* cobalt monosilicide (#14): r²SCAN bulk modulus 237 GPa; vs measured: CoSi (P213): bulk modulus 207 GPa
* TaMnSi₂ (#65): r²SCAN formation energy -0.46 eV/atom
* yttria (#194): r²SCAN shear modulus 60 GPa, Young's modulus 157 GPa; vs measured: Y2O3 (Ia-3): Young's modulus 181.1 GPa (polycrystal, 293 K); Y2O3 (cubic, Ia-3): shear modulus 66.3 GPa
* V₂GeN (#194): r²SCAN shear modulus 84 GPa, Young's modulus 215 GPa
* ThTi₂Fe₉ (#166): r²SCAN formation energy -0.10 eV/atom
* K₂VO(SeO₄)₂ (#9): r²SCAN largest atomic moment 0.67 μB, magnetisation 0.00 T, lead of parallel spins over the best other order -1 meV per magnetic atom
* FeP₃N₆ (#190): r2SCAN+rVV10 formation energy -0.27 eV/atom
* CoGaSe₃ (#156): r2SCAN+rVV10 density 5.98 g/cm³, energy above competing phases 121 meV/atom, cohesive energy 3.63 eV/atom, states at Fermi level 0.47 per eV per atom
* La2Co2GeSi (P4mm): r²SCAN largest atomic moment 1.10 μB, magnetisation 0.00 T, size of the spin polarisation at Fermi level 0.00 %, lead of parallel spins over the best other order -20 meV per magnetic atom
* Ti₃W₄B₈ (#105): GGA-PBEsol net magnetic moment 0.00 μB/atom
* Lu₂MoFe₃ (#194): r²SCAN net magnetic moment 0.00 μB/atom
* NiMnTe (#216): r²SCAN formation energy -0.33 eV/atom
* Co₃Pd₄ (#139): r²SCAN (remark: the magnetic order is undecided) net magnetic moment 1.02 μB/atom
* SnMo₂Se₅ (#1): r2SCAN+rVV10 volume 22.7 Å³/atom
* Co3Ni3C (P31m), double counting: fixed, bands: pbesol, kelvin: 600: PBEsol+DMFT at 600 K with a fixed double counting magnetic ions' share of the states at the poorer edge of the gap by DMFT, taken as 0 if there is no gap or a wide band sets it 0.00 %
* IrAg (#164): r²SCAN net magnetic moment 0.00 μB/atom
* Pt₄CuSb₃ (#166): r2SCAN+rVV10 volume 18.8 Å³/atom
* Ga₃AlO₆ (#12): r²SCAN volume 10.2 Å³/atom
* Zr2IrPtGeAs (P21/m): r2SCAN+D4 volume 16.8 Å³/atom
* scheelite-type ScVO4 (I41/a), wavelength: 589: HSE06 with independent particles absorption coefficient at 589 nm on HSE06's bands 0 per μm, electronic permittivity by independent particles on HSE06's bands 5.08, Abbe number on HSE06's bands 21.6
* Mn₃Fe₉O₁₆ (#8): derived from the RPA on the spins' coupling (on r2SCAN+U's orbitals) absolute difference in energy between parallel spins and the best other order by the RPA 146 meV per magnetic atom
* Y3RuSb6 (P21/c): r2SCAN+rVV10 volume 28.3 Å³/atom
* TaReB (#51): r²SCAN bulk modulus 330 GPa
* RuSiO₄ (#63): r²SCAN formation energy -1.91 eV/atom
* Y₂ZrGeSe₆ (#14): HSE06+D3 formation energy -1.61 eV/atom
* AcThPO₂ (#156): r²SCAN bulk modulus 117 GPa
* SbS₂F₆ (#2): r2SCAN+rVV10 volume 14.8 Å³/atom
* Ca₃RuO₅ (#127): r²SCAN (remark: the magnetic order is undecided) largest atomic moment 1.08 μB, magnetisation 0.20 T, size of the spin polarisation at Fermi level 100 %, lead of parallel spins over the best other order 0.0 meV per magnetic atom
* In₂WO₇ (#15): r2SCAN+rVV10 volume 12.8 Å³/atom
* Ta2Mn3Cu (P63/mmc): PBEsol+DMFT at 600 K with a fixed double counting, paramagnetic paramagnet's gap by DMFT 0.0 eV, mass enhancement by DMFT 1.97, electronic heat capacity coefficient γ by DMFT, per formula unit 24.4 mJ/(mol K²), largest instantaneous local moment along one axis by DMFT 2.30 μB, paramagnet's largest lasting local moment along one axis by DMFT 0.98 μB
* YBiCoO₄(O₂) (#2): r2SCAN+U+rVV10 formation energy -1.77 eV/atom
* Co₆Ga (#148): r²SCAN largest atomic moment 1.82 μB, magnetisation 1.53 T, size of the spin polarisation at Fermi level 54 %, lead of parallel spins over the best other order 170 meV per magnetic atom